Computed values

HSEsol predicts that RbInTe2 (I4/mcm) has a calculated band gap of 1.84 eV.
r2SCAN predicts that NaLi2AlF6 (R3) has a calculated band gap of 8.80 eV.
When Pb3O4 (P42/mbc) is measured, the band gap is 2.1 eV (powder, optical). DD-r2SCANH with spin-orbit coupling gives red lead (C2/m, #12) a calculated band gap of 2.48 eV.
In experiments on LaMg3 (Fm-3m), the band gap is 0 eV (a metal, no gap). PBE predicts that LaMg₃ (Fm3̄m, #225) has a calculated band gap of 0.00 eV.
r2SCAN+U predicts that Li₅Cr₉O₁₄ (Pm, #6) has a calculated band gap of 0.00 eV.
r2SCAN+rVV10 gives Na6BiH2Cl (Pmn21) a calculated band gap of 1.74 eV.
HSE06 predicts that antifluorite Rb2S (Fm-3m) has a calculated band gap of 2.92 eV.
Experiment gives UO2 (Fm-3m) a band gap of 1.87 eV (approximate value). r2SCAN gives uranium dioxide (Immm, #71) a calculated band gap of 0.41 eV.
r2SCAN+U predicts that Pr₂NiZrO₆ (P2₁/c, #14) (remark: 4f levels left out) has a calculated band gap of 4.20 eV.
r2SCAN gives La₂YbO₄ (Fd3̄m, #227) a calculated band gap of 0.33 eV.
HSE06 predicts that Na₂ZrGe₂O₇ (P1̄, #2) has a calculated band gap of 5.76 eV.
r2SCAN+rVV10 gives Tl₃ScO₃ (P2₁/m, #11) a calculated band gap of 1.56 eV.
DD-r2SCANH with spin-orbit coupling gives rhombohedral cesium germanium bromide (R3m, #160) a calculated band gap of 2.00 eV.
Experimentally, FeSi (P213) has a band gap of 0.04 eV (approximate, correlated semiconductor, low-temperature gap). HSE06 predicts that iron monosilicide (P2₁/c, #14) has a calculated band gap of 0.00 eV.
r2SCAN0 gives scandium metaphosphate (Cc, #9) a calculated band gap of 8.65 eV.
r2SCAN gives AgRhF6 (P-1) a calculated band gap of 0.14 eV.
When Al0.75Ga0.25N (alloy, wurtzite, P63mc) is measured, the band gap is 5.25 eV (film, 300 K, deep-UV photoluminescence). HSE06 gives GaAl₃N₄ (Pmn2₁, #31) a calculated band gap of 4.97 eV.
HSE06 gives Lu₄AsP₃ (R3̄m, #166) a calculated band gap of 0.00 eV.
HSE06 gives lithium sodium sulfate (I4̄, #82) a calculated band gap of 7.53 eV.
HSE06 predicts that CuHg₂InSe₄ (Cm, #8) has a calculated band gap of 0.24 eV.
PBE predicts that ZrBH (P6₃/mmc, #194) has a calculated band gap of 0.00 eV.
When YOF (R-3m) is measured, the band gap is 7.2 eV (powder). GW (G₀W₀@r2SCAN) gives rhombohedral yttrium oxyfluoride (start: r²SCAN) a calculated band gap of 7.56 eV.
In the lab, Ba5Ta4O15 (P-3m1) shows a band gap of 3.98 eV (powder, UV-vis diffuse reflectance). r2SCANh predicts that hexagonal perovskite Ba₅Ta₄O₁₅ has a calculated band gap of 4.45 eV.
r2SCAN predicts that Li₄BeN₂ (Cm, #8) has a calculated band gap of 1.89 eV.